At the HISS level, a (110)-oriented surface of Sc<sub>2</sub>Cu<sub>2</sub>Sn (Cmmm) (15.8 Å film) (remark: doubtful: it includes the strain energy of another functional's geometry) shows a surface energy of 1.52 J/m².

At the rVV10 level, a neutral Fe vacancy in FeOBr (P2/c) (24-atom cell, from the pure elements) shows a defect formation energy of 2.67 eV.

According to PET-MAD-S 1.6 (machine-learned potential), LaLu<sub>5</sub>N<sub>6</sub> (C2/m) has a volume of 13.9 Å³ per atom.

According to SevenNet-0 (machine-learned potential), BaCuTeO6 (P312) (remark: without LO-TO splitting) has a top optical phonon of 622 cm⁻¹.

At the SOGGA level, ordered TiCl<sub>1.5</sub>I<sub>1.5</sub> (Amm2) shows a largest spin moment on one atom of 0.000 μB.

According to HSEsol, a sheet of ScOBr (Pmmn) (2 layers) has an electron affinity of 3.35 eV.

According to MACE-MPA-0+D3(BJ) (machine-learned potential), PdF<sub>4</sub> (Fdd2) has a volume of 13.5 Å³ per atom. Experiment gives it a volume of 12.57 Å³/atom (diffraction).

At the DFT-HSE06 level, a scandium substitutional on platinum in L10 CoPt (1 in 16) (remark: doubtful: the cell isn't fully relaxed) shows a density of states within about 0.4 eV of the Fermi level of 0.328 states/eV per atom, a spin polarisation near the Fermi level of -38.42 %, a net spin moment of the cell of 40.66 μB and a largest spin moment on one atom of 2.450 μB.

According to DFT-HSE06, S substituting for P (site 1 of 4) in Al8P5Sb3 (Amm2) (1 in 20) (remark: doubtful: the k-mesh, or the interpolation on it, may be too coarse) has a calculated widest gap near the Fermi level of 1.118 eV.

According to HSE12, the (10-10) surface of Ta2RuN3 (P-62m) (4.4 Å film) has a density of states within about 0.2 eV of the Fermi level of 0.420 states/eV per atom.

At the PET-OMat-S (machine-learned potential) level, a titanium substitutional on hafnium (site 1 of 2) in ordered HfTa<sub>0.5</sub>Nb<sub>1.5</sub>N<sub>3</sub> (P3m1) (1 in 8) shows a substitution energy of 0.00 eV.

According to DFT-r2SCAN, ordered AlP<sub>0.4</sub>As<sub>0.2</sub>Sb<sub>0.4</sub> (R3m) has a calculated band gap of 0.64 eV.

At the r²SCAN+rVV10 level, a (100)-oriented surface of Pb<sub>2</sub>OF<sub>2</sub> (P4<sub>2</sub>/nmc) (8.2 Å film) shows a calculated smallest direct gap of 3.929 eV.

According to DFT-HSE06, a phosphorus substitutional on oxygen (site 1 of 5) in beta-MgMoO<sub>4</sub> (1 in 32) has a calculated widest gap near the Fermi level of 1.665 eV, a calculated gap between filled and empty levels of 1.589 eV, a net spin moment of the cell of 1 μB and a largest spin moment on one atom of 0.412 μB. As measured, undoped MgMoO4 (C2/m) has a band gap of 4.97 eV (single crystal, optical absorption edge).

According to DFT-PBEsol, a (110)-oriented surface of Ca<sub>3</sub>ZrPd<sub>4</sub> (P4/mmm) (4.8 Å film) has a surface energy of 0.88 J/m².

At the DFT-r2SCAN level, a neutral B-on-Cl antisite (4-fold site) in Sc4BBrCl4 (C2/m) (30-atom cell, from the pure elements) shows a defect formation energy of 5.23 eV.